{"formula": "Pb3MgSe2Te2", "sg": "R3m", "case": "(10-10)-plane biaxial strain: +2%", "xc": "GGA-PBEsol", "mean atomic volume [Å3/atom]": 29}
{"formula": "V2S5", "sg": "P21/m", "xc": "DFT-LDA", "mean atomic volume [Å3/atom]": 19}
{"formula": "aluminum nitride", "sg": "R3m", "case": "+0.8% uniaxial strain parallel to [0001]", "xc": "MEAM (force field)", "mean atomic volume [Å3/atom]": 10, "observed": "unstrained AlN (P63mc): volume = 10.43 Å³/atom (diffraction)"}
{"formula": "Sc2AlN3", "sg": "I4/mmm", "xc": "r2SCAN meta-GGA", "mean atomic volume [Å3/atom]": 11}